| Compound | Symmetry | Case | Theory | Remark | Result | measured |
|---|---|---|---|---|---|---|
| cubic gallium antimonide | - | +1.5% [110]/[001] shear strain | DFT (r2SCAN) | - | ΔE vs. the undeformed cell 0.863 meV/atom; shearing stress (τ) 0.641 GPa | - |
| Cs2CoS2F | P-3m1, No. 164 | uniaxial [0001] strain of +0.75% | SOGGA11 | - | atomic volume 25.1 Å³ per atom | - |
| Fr2GeCl4 | I4/mmm, No. 139 | - | HISS | - | atomic volume 35.2 Å³ per atom | - |
| ordered Ti2CoAl0.5Ga2.5 | I4mm, No. 107 | - | DFT (r2SCAN) | - | magnetic moment per atom 0.11 μ_B/atom | - |
| PtFe2 | Fm-3m, No. 225 | - | DFT (r2SCAN) | - | calculated bandgap 0.00 eV | - |
| SrAl4 | I4/mmm | - | hybrid DFT (HSE06) | - | atomic volume 22.1 Å³ per atom | - |
| FePt3 | P4/mmm, No. 123 | - | hybrid DFT (HSE06) | - | E_form -0.46 eV per atom | FePt3 (Pm-3m): formation enthalpy -82.6 kJ/mol (give or take 0.024) |
| L12 TiCo3 | Pm-3m, No. 221 | -2.4% biaxial strain parallel to (111) | DFT (r2SCAN) | doubtful | lowest zone-center optical phonon frequency (negative if imaginary) 191.0 cm-1 | - |